Computed values

| Formula | Symmetry | Case | Theory | Remark | Result | measured |
|---|---|---|---|---|---|---|
| orthorhombic AuNa2Sb | #63 | - | r2SCAN+rVV10 | - | volume per atom 25.1 Å^3/atom | volume 25.62 Å³/atom (diffraction) |
| triclinic Sm3BO3S3 | #2 | - | r2SCAN | - | electronic dielectric constant 5.43 | - |
| tetragonal IrSr2H5 | #107 | - | HSE06 | - | calculated minimum direct energy gap 1.26 eV | - |
| orthorhombic SnBa3KSb | #26 | gap: G0W0, wavelength: 1064, thickness: 500 | r2SCAN+rVV10 with independent particles and G0W0's gap, where absorption reaches 1 per μm | by direct transitions alone, 0.19 eV above the indirect gap | photon energy at α = 1 × 10⁴ cm⁻¹ 0.96 eV | - |